Computed values

r2SCAN+rVV10 predicts that monoclinic BaLiMgN3Si in C2/m, monoclinic has a V/N of 13.2 Å^3/atom. GGA-PBEsol predicts that tetragonal CdCu2GeO4 in I-42m, tetragonal has a V/N of 12.6 Å^3/atom. r2SCAN+rVV10 gives orthorhombic IrS6Sc3 in Fdd2, orthorhombic a V/N of 19.9 Å^3/atom. r2SCANh predicts that triclinic N32Si15TiZn16 in P1, triclinic has a V/N of 10.3 Å^3/atom. r²SCAN predicts that trigonal C31Si33 in P3m1, trigonal has a V/N of 10.5 Å^3/atom. r2SCAN+rVV10 gives AgTaS2 in P63mc a V/N of 17.8 Å^3/atom. r2SCAN+rVV10 gives cubic O13Pb4Ru4 in F-43m, cubic a V/N of 12.8 Å^3/atom. r²SCAN predicts that orthorhombic AsSiTa in Pnma, orthorhombic has a V/N of 16.1 Å^3/atom. Experimentally, AsSiTa (P4/nmm) has a volume of 16.03 Å³/atom (diffraction). r²SCAN predicts that MgNiPt5Au3 in C2/m has a V/N of 15.6 Å^3/atom. r²SCAN gives orthorhombic CaO5Ti2 in Cmcm, orthorhombic a V/N of 12.6 Å^3/atom. r²SCAN predicts that tetragonal F2Hg3O2 in P4_2/mbc, tetragonal has a V/N of 18.2 Å^3/atom. r²SCAN gives TlHfO(AsO4) in P21/c a V/N of 16.4 Å^3/atom. r²SCAN gives cubic MnNb3O4 in Pm-3n, cubic a V/N of 12.2 Å^3/atom. r²SCAN predicts that CuSc7O12 in R3 has a V/N of 11.4 Å^3/atom. HSE predicts that MgAl2O4 in Cmm2 has a V/N of 9.4 Å^3/atom. As measured, MgAl2O4 (Fd-3m) has a volume of 9.45 Å³/atom (diffraction). r²SCAN gives trigonal Hf3MgN in P-3m1, trigonal a V/N of 18.2 Å^3/atom. r²SCAN predicts that MgCr4Pd5Pt2 in P4/mmm has a V/N of 14.7 Å^3/atom. r²SCAN gives orthorhombic Ge12Mo11Si12Tc in Amm2, orthorhombic a V/N of 14.2 Å^3/atom. r²SCAN gives cubic Cs2I6Te in Fm-3m, cubic a V/N of 46.9 Å^3/atom. r2SCAN+rVV10 predicts that K2PtCl6-type Cl6Rb2Zr has a V/N of 28.3 Å^3/atom. When Cl6Rb2Zr (Fm-3m) is measured, the volume is 29.29 Å³/atom (diffraction). r²SCAN gives tetragonal N2PbZr2 in P4/nmm, tetragonal a V/N of 16.6 Å^3/atom. r2SCAN+rVV10 gives triclinic As6S5 in P1, triclinic a V/N of 25.6 Å^3/atom. r²SCAN gives orthorhombic B6FeTi in Pmn2_1, orthorhombic a V/N of 7.7 Å^3/atom. r²SCAN gives Nb3VO10 in C2/m a V/N of 15.3 Å^3/atom. r2SCAN+rVV10 gives triclinic F4N2O5S2 in P1, triclinic a V/N of 14.1 Å^3/atom. r²SCAN predicts that Sc2C in P-3m1 (no spin) has a V/N of 18.0 Å^3/atom. r²SCAN gives orthorhombic Na3O6Sr2Ta in Fddd, orthorhombic a V/N of 14.2 Å^3/atom. r²SCAN predicts that monoclinic KCa2Mo2O8(OH)·H2O in Cm, monoclinic has a V/N of 14.2 Å^3/atom. HSE predicts that orthorhombic Cu2SiTe4Zn in Pmn2_1, orthorhombic has a V/N of 26.9 Å^3/atom. r²SCAN predicts that tetragonal NbO5V in P4/n, tetragonal has a V/N of 13.2 Å^3/atom. r²SCAN predicts that tetragonal CuGeZr in I4/mmm, tetragonal has a V/N of 16.3 Å^3/atom. HSE predicts that orthorhombic ordered CuIn0.4Al0.6O2 in Cmcm, orthorhombic has a V/N of 11.4 Å^3/atom.